Mg4TeS3 [Cm] by PET-OMAD-S (machine-learned potential) → volume 24.9 Å^3/atom
Hf3ScGe4Sb4 [I4mm] by r²SCAN → volume 20.8 Å^3/atom
cubic CuNb6Pb [Pm-3] by r²SCAN → volume 17.9 Å^3/atom
monoclinic S3Sc6Se2Te [C2] by r²SCAN → volume 20.0 Å^3/atom
SiSe [C2/m] by r²SCAN+rVV10 → volume 26.3 Å^3/atom
hexagonal Pt3V [P63/mmc] by CHGNet 0.3.0 (machine-learned potential) → volume 15.0 Å^3/atom [lab value: Pt3V (Pm-3m): volume 14.59 Å³/atom (diffraction)]
rhombohedral BiCs2I6In [R3] by r²SCAN (remark: doubtful) → volume 49.4 Å^3/atom
monoclinic Al5As4In3Sb4 [Cm] by r²SCAN → volume 28.8 Å^3/atom
Rh2O3(II)-type Fe2O3 by rigid-ion Morse (force field) → volume 9.2 Å^3/atom [lab value: Fe2O3 (R-3c): volume 10.06 Å³/atom (diffraction)]
orthorhombic Sc3Si [Pnma] by r²SCAN → volume 21.9 Å^3/atom
tetragonal GaKTe2 [I-42d] by r²SCAN → volume 36.4 Å^3/atom
hexagonal Bi2InPd6 [P-62m] by r²SCAN → volume 18.1 Å^3/atom